Simulation summary

## YNbO4 (P2/c)
HSE06 results
calculated widest gap near the Fermi level: 5.055 eV
calculated gap between filled and empty levels: 5.055 eV
measured: YNbO4 (monoclinic fergusonite, C2/c): band gap 4.55 eV (powder, UV-vis diffuse reflectance)

## Sr2Cu(010) surface (Pnma), 4.3 Å thick film
r2SCAN+SOC results
density of states within about 0.2 eV of the Fermi level: 0.740 states/eV per atom

## Ta3TiC4(11-20) surface (R-3m), 6.2 Å thick film
HSE06 results
calculated band gap: 0.0 eV

## Mg2PtPd3 (Cmmm)
r²SCAN results
lattice constant a: 3.994 Å
lattice constant b: 12.25 Å
lattice constant c: 3.784 Å
density: 10.10 g/cm³
mean distance to the nearest neighbour: 2.723 Å
mean distance from Pd to its 12 nearest neighbours: 2.798 Å

## Co3Zn (P4/mmm)
LDA (VWN) results
net moment: 1.1 μB/atom

## Hf3Ti5Si8 (Pm)
r²SCAN results
lattice constant a: 6.660 Å
lattice constant b: 3.686 Å
lattice constant c: 10.16 Å

## K3Sb2(110) surface (C2/c), 12.9 Å thick film
HSE06 results
work function: 2.5 eV

## Zn8S5Se3 (R3m), neutral Zn vacancy defect (site 8 of 8), supercell of 48 atoms
r²SCAN results
mean outward shift of the defect site's first shell of neighbours: -0.035 Å
largest shift of a host atom: 0.183 Å

## NaTaN2 (I-42d), Si on the N site, 1 out of 16
MACE-MPA-0 (machine-learned potential) results
substitution energy: 4.6 eV

## In2AlPSb2 (P3m1), neutral Sb vacancy defect (site 2 of 4), supercell of 48 atoms
r2SCAN-L results
calculated gap between filled and empty levels: 0.000 eV

## NbNi2Al3(110) surface (P4/mmm), 6.0 Å thick film
r²SCAN results
work function: 4.6 eV

## AgAlTe2 (P-4m2)
r²SCAN results
shear modulus (Hill average): 16.95 GPa
Young's modulus (Hill average): 45.48 GPa
elastic constant C11: 78.50 GPa
elastic constant C12: 25.24 GPa
elastic constant C13: 39.79 GPa
elastic constant C33: 65.21 GPa